Simulation summary

r2SCAN+D3(BJ) predicts that Li_Zn in ZnRb₂GeSe₄ [I4̄2m, tetragonal] (1 of 4 replaced) has a substitution energy of 0.3 eV. HSE06 gives the (10-11) surface of In6Al7 [R-3m] (9.5 Å film) a density of states within about 0.2 eV of the Fermi level of 0.366 states/eV per atom. SevenNet-l3i5 (machine-learned potential) gives H₄NF [P4̄3m, cubic] a volume of 6 Å³/atom. When H4NF (P63mc) is measured, the volume is 10.17 Å³/atom (diffraction). r2SCAN predicts that the ZnSc₃N (110) surface [Cmcm, orthorhombic] (slab thickness = 12.5 Å) has a surface energy of 1.5 J/m2. r2SCAN predicts that Ti_Sc in ZrSc₄ [C2/m, monoclinic] (1 of 24 replaced) has a substitution energy of 0.3 eV. HSE06 predicts that Zr_Bi (site 2 of 2) in a sheet of ordered Sn₀.₅Ge₀.₅Bi₂Te₄ (1 of 8 replaced) has a substitution energy of -1.5 eV. SG4 gives Si_Sb in La₃Sb [Pm3̄m, cubic] (1 of 8 replaced) a density of states within about 0.4 eV of the Fermi level of 1.183 states/eV per atom. PBEsol gives V_In⁰ (12-fold site) in In₄AuIrSr₂ [Amm2, orthorhombic] (32-atom simulation cell, with respect to the elemental phases) a formation energy of 1.8 eV.